Computed values

Task: estimate the PBE+D3(BJ) result for ordered W0.5Mo0.5S1.5Se0.5 (P3m1) (-4.5% (0001) biaxial strain).
Answer: atomic volume 16.6 Å³ per atom

Q: What does CHGNet 0.3.0 (machine-learned potential) give for Zr3CN2 (Immm)?
A: The atomic volume is 12.5 Å³ per atom.

Task: estimate the PBE+U result for Eu2FeAlF9 (P21).
Answer: calculated k-mesh bandgap (can be wider than the actual bandgap, values under 0.1 eV given as 0) 2.37 eV

Q: What does PET-MAD-S 1.6 (machine-learned potential) give for AlTlAs2 (P4/mmm)?
A: The frequency of the lowest Γ-point optical mode (negative values denote imaginary frequencies) is 32.54 cm-1.

Task: estimate the DFT (r2SCAN) result for rubidium bromide (Fm-3m) (with the lattice vectors of RbCl).
Answer: average nearest-neighbor distance 3.306 Å and average nearest-neighbor distance at the 6-coordinate Br site 3.306 Å

Task: estimate the DFT (PBEsol) result for W2CGe (R-3m).
Answer: enthalpy of formation 0.12 eV/atom

Task: estimate the rev-vdW-DF2 result for ordered Ge0.5Si0.5C (P-6m2) (pressure: 4 GPa).
Answer: calculated band gap 1.14 eV

Task: estimate the DFT (PBEsol) result for lead hafnium oxide (P4mm) (uniaxial strain ε = -0.8% along [001]).
Answer: atomic volume 14.0 Å³ per atom
Measurements on unstrained PbHfO3 (Pbam) find a volume of 14.10 Å³/atom (100 K, diffraction).

Q: What does PET-OMAD-S (machine-learned potential) give for LiRh2La2 (P4/mbm)?
A: The C44 is 19.13 GPa, the Poisson's ratio (Voigt–Reuss–Hill average) is 0.377, the v_L (polycrystal) is 3.559 km s⁻¹, the polycrystalline transverse sound velocity is 1.583 km s⁻¹ and the elastic Debye temperature θ_D is 189.1 K.

Task: estimate the DFT (PBEsol) result for VMoTa2C4 (R-3m) (+0.5% (0001) biaxial strain).
Answer: mean density of states in a window of roughly ±0.2 eV centred on E_F 0.364 states/eV per atom, elastic strain energy 0.924 meV per atom and half-trace of the in-plane stress tensor (compression negative) 3.124 GPa

Task: estimate the DFT-LDA result for elemental tantalum (Im-3m) (+4.5% biaxial strain parallel to (110), zero out-of-plane strain).
Answer: mean density of states in a window of roughly ±0.2 eV centred on E_F 1.551 states/eV per atom and ⟨v_F⟩ 5.204 10⁵ m/s

Task: estimate the optB88-vdW result for La2WS6 (R-3).
Answer: C44 31.71 GPa